SevenNet-0 (machine-learned potential) predicts that cubic Ba2ZnPb in Fm-3m has a V/N of 38.3 Å3/atom. r2SCAN gives Ba2LaNbO6 in C2/m (+2% uniaxial strain along [100]) a V/N of 16.3 Å3/atom. When unstrained Ba2LaNbO6 (C2/m) is measured, the volume is 16.10 Å³/atom (diffraction). HSE06 gives hexagonal Ti3Cu4Si2 in P-62m a V/N of 13.6 Å3/atom. HSE06 gives tetragonal TiPd2 in I4/mmm (-3% [001] uniaxial strain) a V/N of 15.0 Å3/atom. PET-MAD-S 1.6+D3(BJ) (machine-learned potential) predicts that trigonal CaZn5O6 in P31m has a V/N of 12.4 Å3/atom. HISS predicts that NbVS5 in Pnma has a V/N of 30.1 Å3/atom. WC predicts that orthorhombic In4NAs3 in Amm2 has a V/N of 25.0 Å3/atom. PBEsol gives rhombohedral ordered Hg0.75Zn0.25S0.75Te0.25 in R3m a V/N of 25.8 Å3/atom. r2SCAN predicts that monoclinic ordered Mg0.25Cd0.5Hg0.25Se0.25Te0.75 in Cm has a V/N of 33.3 Å3/atom. HSE06 predicts that rhombohedral Sn9C in R3m has a V/N of 31.3 Å3/atom. r2SCAN gives CaF2-type CoSi2 (-1% biaxial strain parallel to (001)) a V/N of 12.4 Å3/atom. As measured, unstrained CoSi2 (Fm-3m) has a volume of 12.87 Å³/atom (diffraction). rMS-RPBEl predicts that tetragonal GaAl2BN4 in I-42m (at 6 GPa) has a V/N of 9.3 Å3/atom. r2SCAN predicts that monoclinic ordered Sn0.5Si0.375Ge0.125 in Cm has a V/N of 27.5 Å3/atom. rVV10 predicts that hexagonal Xe in P6_3/mmc (at 1.5 GPa) has a V/N of 46.7 Å3/atom. HSE06 predicts that cubic PtCu3 in Pm-3m (+2% [110] uniaxial strain) has a V/N of 12.9 Å3/atom. PBEsol predicts that AgCuZnSiTe2Se2 in P1 has a V/N of 24.6 Å3/atom. BEEF-vdW gives rhombohedral ZnPb3S3Se in R3m a V/N of 26.9 Å3/atom. r2SCAN gives orthorhombic V4WRu in Cmmm a V/N of 13.6 Å3/atom. HSE06 predicts that tetragonal LaCuGa2Al4 in P4/mmm has a V/N of 18.7 Å3/atom. PBEsol predicts that TaNb3C2Sb2 in P3m1 has a V/N of 15.5 Å3/atom. BLYP predicts that trigonal Sn4Ge7Si in P3m1 (-3% biaxial strain parallel to (0001)) has a V/N of 28.3 Å3/atom. HSEsol gives trigonal NiPtAs2 in P-3m1 a V/N of 15.2 Å3/atom. r2SCAN0 gives monoclinic SrPb5Te6 in C2/m a V/N of 35.0 Å3/atom. PBEsol gives Hf2InC MAX phase in P6_3/mmc a V/N of 17.2 Å3/atom.